First-principles data

With GW (G0W0@PBE), we obtain for zinc-blende SnC (F-43m) a theoretical band gap of 1.13 eV.

Calculations on Pt4Ni2CuAgAl8 (Imm2) (under biaxial strain of +3% in the (001) plane, other dimensions fixed) with PBE yield a theoretical band gap of 0.00 eV.

Calculations on a two-dimensional crystal of SnSiSSe3 with PW91 yield a theoretical band gap of 0.24 eV.

Calculations on Ba2Sb (I4/mmm) with revPBE+D3(BJ) yield a theoretical band gap of 0.00 eV.

Calculations on rutile magnesium fluoride (+1% isotropic strain within the (001) plane) with GW (G0W0@PBE) yield a theoretical band gap of 11.30 eV. Experimentally, unstrained MgF2 (P42/mnm) has a band gap of 12.4 eV (reflectance).

Calculations on SnO2 (tin dioxide) (P6222) with PBE yield a theoretical band gap of 1.96 eV. Experiment gives SnO2 (P42/mnm) a band gap of 3.5 eV (approximate).

Calculations on Mg2TlGa (F-43m) with rSCAN yield a theoretical band gap of 0.00 eV.

With r2SCAN, we obtain for PtAs (P63/mmc) a theoretical band gap of 0.00 eV.

With HSE06@PBE, we obtain for ZrSnSSe3 (P3m1) (+2% isotropic strain within the (0001) plane) a theoretical band gap of 1.19 eV.

Calculations on a two-dimensional crystal of PtS2 (platinum disulfide) with HSE06 yield a theoretical band gap of 2.73 eV.

Calculations on ZnTe (Cmcm) (on the lattice of FeTe) with PBEsol yield a theoretical band gap of 0.00 eV. Measurements on unstrained ZnTe (zinc blende, F-43m) find a band gap of 2.25 eV.

Calculations on WS2 (tungsten disulfide) (P63/mmc) (under biaxial strain of +3% in the (0001) plane, other dimensions fixed) with HSE06 yield a theoretical band gap of 1.16 eV. When unstrained WS2 (2H, P63/mmc) is measured, the band gap is 1.35 eV (single crystal, 300 K, indirect, optical absorption).

Calculations on MgZnO2 (C2/m) (uniaxially strained by +2% along [010]) with rev-vdW-DF2 yield a theoretical band gap of 1.84 eV. In the lab, Mg0.5Zn0.5O (alloy) shows a band gap of 4.5 eV (film).

With GW (G0W0@PBE), we obtain for ScAlN2 (P3m1) a theoretical band gap of 3.94 eV.

Calculations on MgHg4Se5 (I-4m2) with revPBE yield a theoretical band gap of 0.00 eV.

Calculations on rock-salt tin telluride (Fm-3m) with HSE06 yield a theoretical band gap of 0.23 eV. Measurements on SnTe (Fm-3m) find a band gap of 0.18 eV (NaCl type, 300 K).

Calculations on PbTiSb2 (R3m) (uniaxially strained by -3.6% along [0001]) with r2SCAN yield a theoretical band gap of 0.00 eV.

With PBE+D3(BJ), we obtain for KZn2 (Fd-3m) a theoretical band gap of 0.00 eV.

Calculations on Li6SbBi (R-3m) (+0.5% biaxial strain in the (0001) plane) with HSE06@PBE yield a theoretical band gap of 0.96 eV.

Calculations on paraelectric LiNbO3 (R-3c) (+1% biaxial strain in the (0001) plane) with PBE yield a theoretical band gap of 2.46 eV. In experiments on unstrained LiNbO3 (R3c), the band gap is 3.97 eV (optical absorption edge).

With HSE06@PBE, we obtain for SiC (silicon carbide) (P3m1) (-2.4% isotropic strain within the (10-10) plane) a theoretical band gap of 2.48 eV. When unstrained SiC (6H, P63mc) is measured, the band gap is 3.0 eV (300 K).

Calculations on BaReO3 (P63mc) with PBE yield a theoretical band gap of 0.00 eV.

With PBEsol, we obtain for NaTlZn2Br6 (Pmm2) (at 5 GPa) a theoretical band gap of 2.25 eV.

With LDA, we obtain for TaSi2C3 (P3m1) (-1% isotropic strain within the (0001) plane) a theoretical band gap of 0.00 eV.